compound, symmetry, case, method, remark, volume per atom [Å3/atom], measured
Nb₄Se₃S, P-6m2, -, PET-OMat-S (machine-learned potential), -, 17.6, -
Pb3ZnSe2Te2, R-3m, -, GFN1-xTB (tight binding), -, 26.9, -
Mg6IrCu2, P-3m1, -, HSE06 hybrid DFT, -, 17.4, -
PdNiCuGa, I-4m2, -, TPSS, -, 12.6, -
In₂Ga₂Te₃Se₃, Cm, -, PET-OMat-S+D3(BJ) (machine-learned potential), -, 28.5, -
TiPd₇, Fm-3m, +3% biaxial strain in the (001) plane, r2SCAN+SOC, -, 15.1, -
Sn2Ge4SiC, Fmm2, -, HSE06 hybrid DFT, -, 21.8, -
BiGaO₃, R3c, -, DFT (PBEsol), -, 12.0, -
Cd₂SeTe, P4/nmm, -, r2SCAN meta-GGA, -, 25.7, -
Zr2Tl, I4/mmm, -, MS1, -, 22.9, -
AcLaTl2Se4, P2/m, -, MACE-MPA-0 (machine-learned potential), -, 34.1, -
Zn3Sn3Sb4P2, Cm, -, r2SCAN meta-GGA, -, 28.3, -
TiNb₅N₆, R32, -, DFT (PBEsol), -, 10.5, -
SnSiSSe₃, P3m1, -, r2SCAN+D3(BJ), -, 23.1, -
AlSb, -, +1% biaxial strain in the (111) plane, r2SCAN meta-GGA, -, 30.0, unstrained AlSb (F-43m): volume = 28.86 Å³/atom (diffraction)
Ga2Al3N5, Imm2, at 15 GPa, r2SCAN meta-GGA, -, 10.1, -
HgYOSe, C2, -, MACE-MPA-0 (machine-learned potential), doubtful, 23.1, -
WSeTe, C2/m, -3% biaxial strain in the (100) plane, r2SCAN+D3(BJ), -, 23.0, -
In₅NP₂As₂, R3m, -2.4% biaxial strain in the (0001) plane, GFN1-xTB (tight binding), -, 24.2, -
La₂Zn₂GeSn, P-6m2, -, HSE06 hybrid DFT, -, 24.9, -
AlBN₂, R3m, -, AM05, -, 8.2, -
Pb2Sn2SeSTe2, Pm, -, DFT (PBEsol), -, 29.0, -
Cu₂CrS₄, I-42m, at 2 GPa, rVV10, -, 18.9, -
CsNaCdS₂, I-4m2, -, DFT (PBEsol), -, 27.0, -